First-principles data

formula; space group; case; experimental value; method; calculated E_gap [eV]
Eu2SSe; R-3m; -; -; GGA-PBEsol; 0.00
SiO2; Fddd; +1% biaxial strain in the (001) plane, other dimensions held; unstrained SiO2 (amorphous, fused silica): band gap = 9.0 eV (298 K); HSE06@PBE; 7.42
2H-tungsten ditelluride; -; -; WTe2 (1T' monolayer, Pmn21): band gap = 0.06 eV (monolayer, film, ARPES); GW (G₀W₀@PBE); 1.10
As1 Ca1 Cd1 I1; Pmm2, #25; in the CaMgAsI lattice; -; HSE06@PBE; 1.66
wurtzite zinc sulfide; -; ε_biax = +2% in the (0001) plane, all other strains zero; unstrained ZnS (2H, P63mc): band gap = 3.91 eV (2 K, gap at Gamma); PBEsol+D3(BJ); 1.80
potassium fluoride; Fm3̄m, #225; ε_biax = +3.6% in the (111) plane, all other strains zero; unstrained KF (Fm-3m): band gap = 11.0 eV; PBE0; 8.36
Cl1 Cu3 S3 Te1; R3m, #160; (0001) in-plane biaxial strain of -0.8%; -; HSE; 1.83
wurtzite GaSb; P63mc; -; GaSb (P63mc): band gap = 0.84 eV (nanostructure, monochromated valence EELS onset); r²SCAN; 0.38
Al1 In1 O4 Zn1; Imma, #74; uniaxial strain ε = -3% along [010]; -; HSE03; 3.75
ordered W₀.₅Mo₀.₅S₂; P6̄m2, #187; -; W0.5Mo0.5S2 (alloy, P63/mmc): band gap = 1.4 eV (photoluminescence at ambient conditions); GW (G₀W₀@LDA); 1.20
Ge1 O8 Si2 Sn1; Pm, #6; (001) in-plane biaxial strain of +1.5%; -; GGA-PBE; 2.19
Mg4As2O9; P-3; P-3 order with 25% unlike pairs; -; r²SCAN; 0.00
hexagonal diamond Si; P63/mmc; +4.5% biaxial strain in the (0001) plane; unstrained Si (4-layer polytype, P63/mmc): band gap = 1.2 eV (optical transmission); HSE; 0.86
Al1 B1 N2; P3m1, #156; -; -; PBE0; 6.26
cubic yttrium oxyfluoride; F4̄3m, #216; -; YOF (R-3m): band gap = 7.2 eV (powder); HSE06@PBE; 7.66
t-zirconia; -; -; band gap = 5.8 eV (tetragonal); GW (G₀W₀@LDA); 5.67
gold(I) chloride; P4₂/ncm, #138; -; -; PBE0; 3.49
CdSnO2; I4mm; -; -; LDA; 0.64
Ge2Au2Te5; P-3m1; -2.4% uniaxial strain along [1-100]; -; rev-vdW-DF2; 0.00
As1 Ba1 Ni2 P1; I4mm, #107; ε_biax = +1% in the (001) plane, all other strains zero; -; GGA-PBEsol; 0.00
cadmium sulfide; P6₃mc, #186; -; CdS (zincblende, F-43m): band gap = 2.53 eV (300 K, direct); LDA; 1.10
molybdenum ditelluride; -; two-dimensional crystal; -; LDA; 1.25
O4 Ti1 V1; I4₁md, #109; (001) in-plane biaxial strain of +2.25%; -; GGA-PBE; 0.00
ordered Sn₀.₅Ge₀.₅O; Cm, #8; -; -; PBE0@PBE; 3.02
Ga5AlN5Sb; P3m1; -; -; HSE03; 0.00
ordered ZnS₀.₅Se₀.₅; P3m1, #156; uniaxial strain ε = -1.5% along [112̄0]; -; GGA-PBE; 1.33
C2 Ga1 Mg1 Sc1; P4̄m2, #115; -; -; GW (G₀W₀@PBE); 0.89
rubidium aluminate; Fd3̄m, #227; (001) in-plane biaxial strain of +2.4%; -; GW (G₀W₀@PBE); 5.55
Mn3Co3Sn2; P-4m2; -2.4% biaxial strain in the (001) plane, other dimensions held; -; WC; 0.00
Hf1 S2 Ta1 Te2; -; two-dimensional crystal, strained -0.5% along both in-plane axes; -; LDA; 0.00
Hf1 O6 Pb2 Sn1; P4/mmm, #123; -; -; GGA-PBEsol; 2.11
ordered Hf₀.₂₅Zr₀.₇₅O₂; Amm2, #38; (001) in-plane biaxial strain of -3%; -; GGA-PBE; 4.38